1. Zr₅Ge₃Te [P2₁/c, No. 14]: r2SCAN meta-GGA net magnetic moment 0.00 μB/atom
2. Zr₃Ta₂Zn₃C [P6₃/mcm, No. 193]: DFT (PBEsol) net magnetic moment 0.00 μB/atom
3. Ni6PtSn [Fm-3m]: r2SCAN meta-GGA net magnetic moment 0.46 μB/atom
4. Rh₅AgSn₂ [C2/m, No. 12]: r2SCAN meta-GGA net magnetic moment 0.00 μB/atom
5. Li2Hf3N4 [P63/mmc]: r2SCAN meta-GGA net magnetic moment 0.00 μB/atom
6. Si₅O₉Te [P2₁, No. 4]: r2SCAN meta-GGA net magnetic moment 0.00 μB/atom
7. CuVO₃ [C2/m, No. 12]: HSE06 hybrid DFT net magnetic moment 0.00 μB/atom
8. 3R-molybdenum(IV) sulfide [R3m, No. 160]: rev-vdW-DF2 net magnetic moment 0.00 μB/atom
9. 2-manganese tetraphosphide: r2SCAN meta-GGA net magnetic moment 0.00 μB/atom
10. Cu₆PtO₈ [P1̄, No. 2]: r2SCAN+U net magnetic moment 0.00 μB/atom
11. Ca₅Ga₆O₁₄ [Cm, No. 8]: r2SCAN meta-GGA net magnetic moment 0.00 μB/atom
12. YCo₄Ga [Cccm, No. 66]: r2SCAN meta-GGA net magnetic moment 1.07 μB/atom; vs experiment: YCo4Ga (alloy, P6/mmm): saturation moment per atom = 0.7167 μB (4 K, magnetisation to 9 T)
13. NaPtIn2 [Fm-3m]: r2SCAN+rVV10 net magnetic moment 0.00 μB/atom
14. α-dicesium molybdate [Pnma, No. 62]: r2SCAN+U net magnetic moment 0.00 μB/atom
15. Ca₂La₂NiO₆(O₂) [P2₁/c, No. 14]: r2SCAN meta-GGA net magnetic moment 0.00 μB/atom
16. RbBa₇Zr₈O₂₄ [Pm3̄m, No. 221]: r2SCAN meta-GGA net magnetic moment 0.00 μB/atom